Simulation summary

| Formula | Space group | Case | experiment | Theory | Remark | Result |
|---|---|---|---|---|---|---|
| ordered Nb0.5Ta0.5C | No. 123 | - | - | r²SCAN | without LO-TO splitting | top zone-centre optical mode 594 1/cm |
| FeB-type TiSi | - | - | - | PBEsol | - | volume 14.5 Å³ per atom |
| In3AlO6 | R3 | -0.8% uniaxial strain along [0001] | - | PBE | doubtful | hole eff. mass (directional harmonic avg.) 2.574 m₀ |
| InBr | - | ultrathin sheet | - | PBE | - | lowest optical phonon frequency at Γ (imaginary shown as negative) 22.06 1/cm |
| ordered ZnIn0.5Al1.5O4 | No. 166 | - | - | HSE06 | - | theoretical direct gap E_g,dir 4.732 eV |
| ordered Sc0.25In0.75N | No. 156 | - | - | GW (G0W0 from PBE) | - | theoretical E_g 1.04 eV |
| zinc-blende CdS | No. 216 | -0.75% biaxial strain in the (110) plane | unstrained CdS (F-43m): volume 24.81 Å³/atom (diffraction) | Stillinger-Weber (force field) | - | volume 24.6 Å³ per atom |
| 2H β-GaSe | - | +2.4% biaxial strain in the (0001) plane, other dimensions held | - | PBE+D3(BJ) | - | ⟨d_NN⟩ 2.479 Å; shortest center-to-vertex distance in the Ga coordination polyhedron 2.453 Å; d_max from Ga to its first coordination shell 2.504 Å |
| Al2Se3 | R3 | +2.25% biaxial strain in the (0001) plane, other dimensions held | - | SevenNet-0 (machine-learned potential) | - | E_strain 5.262 meV per atom; average in-plane stress (tensile positive) 1.377 GPa |
| TiFe2PbO6 | No. 146 | - | - | AM05 | doubtful: it includes the strain energy of another functional's geometry | formation energy per atom -1.64 eV atom⁻¹ |
| CrRh2BiO6 | No. 146 | - | - | PBE+U | - | net spin moment 0.30 μB/atom |
| Nb5TaN6 | No. 189 | - | - | PBEsol | - | density of electronic states g(E) within roughly 0.4 eV on either side of the Fermi level 0.202 states/eV per atom |
| ordered PtSe1.5Te0.5 | No. 164 | +2% biaxial strain in the (0001) plane | - | PBE+D3(BJ) | - | density of electronic states g(E) within roughly 0.4 eV on either side of the Fermi level 0.318 states/eV per atom; E_strain 8.905 meV per atom; average in-plane stress (tensile positive) 3.498 GPa |
| ordered Hf0.5Zr0.5N | No. 123 | at 3 GPa | - | PBEsol | - | density of electronic states g(E) within roughly 0.2 eV on either side of the Fermi level 0.303 states/eV per atom; Fermi-surface average of v_F 10.23 10⁵ m/s |
| Al4GaIn2P7 | No. 44 | +0.5% biaxial strain in the (001) plane | - | PBE | - | electron band mass 0.40 m₀ |
| ordered CuGa0.5Al0.5O2 | No. 164 | +1% biaxial strain in the (0001) plane | - | MACE-MPA-0 (machine-learned potential) | - | lowest optical phonon frequency at Γ (imaginary shown as negative) 60.70 1/cm |
| AuHf2 | No. 139 | - | - | AM05 | - | density of electronic states g(E) within roughly 0.2 eV on either side of the Fermi level 0.358 states/eV per atom; Fermi-surface average of v_F 5.068 10⁵ m/s |
| TlMnF3 | Pm-3m | +1.5% uniaxial strain along [001] | - | r²SCAN | doubtful | hole eff. mass (directional harmonic avg.) 3.667 m₀ |
| Au3AgC8 | No. 38 | - | - | rev-vdW-DF2 | - | formation energy per atom 2.23 eV atom⁻¹ |
| W2TeO9 | No. 65 | at 2.5 GPa | - | PBE | - | d_max from O to its first coordination shell 1.920 Å; volumetric strain -1.469 % |
| In | I4/mmm | - | C11 44.5 GPa (single crystal, 293 K), C12 40.1 GPa (body-centered tetragonal, single crystal, 298 K, adiabatic), C13 41.51 GPa (tetragonal, single crystal, 300 K, adiabatic), C33 44.4 GPa (single crystal, 293 K) | r²SCAN | - | density of electronic states g(E) within roughly 0.2 eV on either side of the Fermi level 0.447 states/eV per atom; Fermi-surface average of v_F 15.59 10⁵ m/s; c11 36.18 GPa; c12 40.89 GPa; c13 45.83 GPa; c33 39.90 GPa |
| PbY2ZrO6 | I-42m | - | - | PBE | doubtful: it includes the strain energy of another functional's geometry | formation energy per atom -2.67 eV atom⁻¹ |
| PdPtSi | No. 216 | on the lattice of PtNiSi | - | SevenNet-0 (machine-learned potential) | - | lowest optical phonon frequency at Γ (imaginary shown as negative) 199.8 1/cm |
| GeS | - | ultrathin sheet, on the lattice of GeSe | - | HSE06 | - | theoretical E_g 2.12 eV |
| β-Si3N4 | - | started as P63/m | Si3N4 (cubic spinel, Fd-3m): band gap 4.8 eV (powder, soft X-ray absorption and emission spectroscopy) | PBE0 | - | theoretical direct gap E_g,dir 6.769 eV |
| PdZnO2 | No. 53 | +1% biaxial strain in the (010) plane | - | HSE06@PBE | - | theoretical E_g 2.67 eV |
| Ti2Si3C5 | No. 156 | +0.8% uniaxial strain along [1-100] | - | LDA | doubtful | hole eff. mass (directional harmonic avg.) 0.724 m₀ |
| MoAs | No. 194 | - | - | optB88-vdW | - | density of electronic states g(E) within roughly 0.2 eV on either side of the Fermi level 0.537 states/eV per atom; Fermi-surface average of v_F 4.977 10⁵ m/s |
| ordered WS0.5Se1.5 | No. 156 | -1.5% uniaxial strain along [1-100], other dimensions held | - | HSE06@PBE | - | theoretical E_g 1.22 eV |
| ordered CsTa0.5Nb0.5O3 | No. 123 | - | - | LDA | - | electron band mass 0.40 m₀ |
| Si | - | at 1.5 GPa | Si (Fd-3m) at ambient pressure: volume 20.02 Å³/atom (300 K, diffraction) | LDA | - | volume 19.4 Å³ per atom |
| AlScO3 | No. 12 | -3% uniaxial strain along [010], other dimensions held | - | PBE | - | ⟨d_NN⟩ 1.908 Å; shortest center-to-vertex distance in the O coordination polyhedron 1.802 Å; d_max from O to its first coordination shell 2.293 Å |